Volume, by material and method

C8H6CdClN3O3S (P21): expt.: 11.54 Å³/atom (100 K, diffraction) | calculated: r2SCAN+rVV10 11.29 Å³/atom
C10H10OS (P-1): expt.: 10.63 Å³/atom (293 K, diffraction) | calculated: r2SCAN+rVV10 9.76 Å³/atom
C28H26Si2 (P-1): expt.: 11.02 Å³/atom (296 K, diffraction) | calculated: r2SCAN+D3(BJ) 10.42 Å³/atom; r2SCAN+rVV10 10.32 Å³/atom; HSE06+D3 10.65 Å³/atom
C3H5N3S (P21/c): expt.: 11.26 Å³/atom (150 K, diffraction) | calculated: r2SCAN+rVV10 10.83 Å³/atom